HSE06@PBE gives potassium lutetium sulfide (KLuS2) (R-3m) (under biaxial strain of -3% in the (10-10) plane) a calculated lowest direct bandgap of 4.083 eV.
PBEsol gives CaCH2O3Cl (C2/m) a calculated lowest direct bandgap of 3.623 eV.
PBE gives Mg3ZnF8 (Pmmm) a calculated lowest direct bandgap of 5.377 eV.
HSE06 gives ZnGePSb (I2_12_12_1) (lattice parameters set to ZnSnPSb values) a calculated lowest direct bandgap of 0.259 eV.
PBE0@PBE predicts that barium yttrium indium selenide (Ba2YInSe5) (Cmc2_1) (under biaxial strain of +4.5% in the (001) plane) has a calculated lowest direct bandgap of 2.346 eV. Measurements on unstrained Ba2YInSe5 (Cmc21) find a band gap of 2.31 eV (powder, diffuse reflectance).
r2SCAN+D4 predicts that antimonselite (Sb2Se3) has a calculated lowest direct bandgap of 1.116 eV. Experiment gives it a smallest direct gap of 1.17 eV (orthorhombic, 298 K).
GW (G0W0 from PBE) predicts that α-Li2O (under biaxial strain of -1% in the (111) plane) has a calculated lowest direct bandgap of 8.029 eV.
PBEsol predicts that InAgBr2 (R3m) (on the lattice of AuAgBr2) has a calculated lowest direct bandgap of 1.169 eV.
PBEsol gives B2NP (P3m1) (uniaxially strained by +1% along [0001]) (remark: doubtful: the gap is so narrow that the bands may be crossed or inverted) a calculated lowest direct bandgap of 0.812 eV.
vdW-DF-cx gives tantalum vanadium niobium oxide (TaVNb2O10) (Cm) (under an applied pressure of 2.5 GPa) (remark: doubtful: the cells may differ in a second way, such as a distortion that only some of them made, so their differences needn't come from the stated change) a calculated lowest direct bandgap of 1.106 eV.
HSE06@PBE predicts that magnesium zinc oxide (Mg2ZnO3) (P-3m1) (under biaxial strain of +0.75% in the (0001) plane) has a calculated lowest direct bandgap of 5.023 eV.
PBE predicts that AlInGa2Zn2O8 (Pm) has a calculated lowest direct bandgap of 1.555 eV.
HSE06@PBE predicts that MgZnSe2 (P63mc) (+1.2% biaxial strain in the (0001) plane) has a calculated lowest direct bandgap of 2.350 eV.
r2SCAN predicts that GeSi11 (Cm) has a calculated lowest direct bandgap of 1.267 eV.
r2SCAN gives Rb2InCuCl6 (Fm-3m) (remark: doubtful: the gap is so narrow that the bands may be crossed or inverted) a calculated lowest direct bandgap of 0.052 eV.
LDA gives a two-dimensional structure of PbPTe3 a calculated lowest direct bandgap of 1.105 eV.